- strontium acetylide-I, (110)-plane biaxial strain: -2.4%: SevenNet-l3i5 (machine-learned potential) atomic volume 18.7 A^3/atom [experiment: unstrained SrC2 (I4/mmm): volume = 19.09 Å³/atom (diffraction)]
- rhombohedral Ca4N2HI [No. 166]: LDA atomic volume 18.2 A^3/atom
- orthorhombic VMnIrNi [No. 47], [100] axis strained uniaxially by +2%: r2SCAN+rVV10 (remark: doubtful) atomic volume 12.7 A^3/atom
- ZnHfN2 [P3m1]: PET-OMat-S (machine-learned potential) atomic volume 12.3 A^3/atom